Calculated properties

At the GGA-PBE level, PbGeCO (P3m1) (remark: doubtful: it includes the strain energy of another functional's geometry) shows a formation enthalpy of 0.44 eV per atom. According to GGA-PBEsol, AuAlOSe (P4/nmm) has a formation enthalpy of -1.28 eV per atom. According to GGA-PBE, Rb2Hf2O5 (P4/mmm, No. 123) has a formation enthalpy of -2.74 eV per atom. At the DFT-LDA level, Sn2Si4C3Ge3 (P3m1) (remark: doubtful: it includes the strain energy of another functional's geometry) shows a formation enthalpy of 0.44 eV per atom. Experimentally, AlAs (F-43m) has a formation enthalpy of -116.3 kJ/mol (cubic, 298 K). At the r²SCAN+D3(BJ) level, zinc-blende AlAs (F-43m) (remark: doubtful: it includes the strain energy of another functional's geometry) shows a formation enthalpy of -0.61 eV per atom. According to TPSS, Ga2Al2SbPAs2 (Ama2, No. 40) (remark: doubtful: it includes the strain energy of another functional's geometry) has a formation enthalpy of -0.34 eV per atom. According to r²SCAN, PbSrSn2O6 (Fm-3m, No. 225) has a formation enthalpy of -2.03 eV per atom. According to r²SCAN, Hf3TiCN3 (P4mm) has a formation enthalpy of -1.80 eV per atom. At the GGA-PBEsol level, YbNiSb half-Heusler shows a formation enthalpy of -0.68 eV per atom. At the GGA-PBE level, Sr2Hf2SiCl5 (Immm, No. 71) (remark: doubtful: it includes the strain energy of another functional's geometry) shows a formation enthalpy of -1.53 eV per atom. At the PET-OMat-S+D3(BJ) (machine-learned potential) level, CsRbPb2Cl6 (P4/mmm, No. 123) shows a formation enthalpy of -1.75 eV per atom. At the r²SCAN level, Pb4SnSe5 (I4/mmm, No. 139) (remark: doubtful: it includes the strain energy of another functional's geometry) shows a formation enthalpy of -0.62 eV per atom. According to revPBE+D3(BJ), Cs2FBr (R-3m, No. 166) has a formation enthalpy of -2.31 eV per atom. Experimentally, PtCu3 (Pm-3m) has a formation enthalpy of -43.2 kJ/mol. At the GGA-PBEsol level, L12 PtCu3 shows a formation enthalpy of -0.12 eV per atom. According to rVV10, W3MoS8 (P-6m2, No. 187) has a formation enthalpy of -0.92 eV per atom. According to PBE+D3, In2PSb (R3m, No. 160) (remark: doubtful: it includes the strain energy of another functional's geometry) has a formation enthalpy of -0.14 eV per atom.